crystal; space group; method; remark; highest zone-center phonon [cm-1]; expt.
protoenstatite (MgSiO₃); -; DFT (r2SCAN); without LO-TO splitting; 1158; MgSiO3 (R-3): highest zone-centre phonon = 802 cm⁻¹ (powder, 293 K, Raman spectroscopy)
orthorhombic TiSnO₄; Cmmm; DFT (r2SCAN); without LO-TO splitting; 784; -
rhombohedral CaTiO₃; R3̄; hybrid DFT (HSE06); without LO-TO splitting; 717; -
orthorhombic LiAlSiSe₄; I222; r2SCAN+rVV10; without LO-TO splitting; 472; -
cubic KLiBaZnF₆; F4̄3m; DFT (r2SCAN); without LO-TO splitting; 477; -